crystal; symmetry; case; experimental value; functional; remark; highest phonon wavenumber at q = 0 (without LO–TO splitting) [cm-1]
rhombohedral HgBe₄STe₄; No. 160; -; -; GGA-PBEsol; without LO-TO splitting; 592
orthorhombic LiNaNb₂O₆; No. 25; -; -; MACE-MPA-0 (machine-learned potential); without LO-TO splitting; 836
tetragonal Sb₄BNAs₄; No. 82; -; -; GGA-PBEsol; without LO-TO splitting; 607
orthorhombic Sr₃GeO; No. 74; using the Ba₃GeO cell parameters; -; r2SCAN meta-GGA; without LO-TO splitting; 245
rhombohedral Cs₂K₂ZnBi₂; No. 166; -; -; SOGGA; without LO-TO splitting; 249
tetragonal YC2; I4/mmm; -; -; GGA-PBEsol; without LO-TO splitting; 1644
LiNbO3-type MgTiO3; R3c; -; MgTiO3 (R-3): highest zone-centre phonon 714 cm⁻¹ (powder, 293 K, Raman spectroscopy); MACE-MPA-0 (machine-learned potential); without LO-TO splitting; 787
TiSi2-type TiGe₂; -; biaxially strained by -2% in the (100) plane; -; r2SCAN meta-GGA; without LO-TO splitting; 343
cubic Ca₃NSb; No. 221; 4.5 GPa; -; GGA-PBEsol; without LO-TO splitting; 360
orthorhombic V₅Ru; No. 65; -; -; MACE-MPA-0 (machine-learned potential); without LO-TO splitting; 289
triclinic MgZn₂In₂Se₆; No. 1; biaxially strained by -2% in the (100) plane; -; HSE06 hybrid DFT; without LO-TO splitting; 318
orthorhombic Ta₃B₄; No. 71; -; -; GGA-PBEsol; without LO-TO splitting; 779
tetragonal Zr₂Ir; No. 140; +3% shear, axes [100] and [001]; -; HSE06 hybrid DFT; without LO-TO splitting; 207
rhombohedral MoPd₄; No. 166; biaxially strained by +1.5% in the (0001) plane, cell otherwise fixed; -; r2SCAN meta-GGA; without LO-TO splitting; 232
rhombohedral In₃Ga₂As₄Sb; No. 160; -; -; GGA-PBEsol; without LO-TO splitting; 251
InGa4As5; I-4m2; -; -; GGA-PBEsol; without LO-TO splitting; 268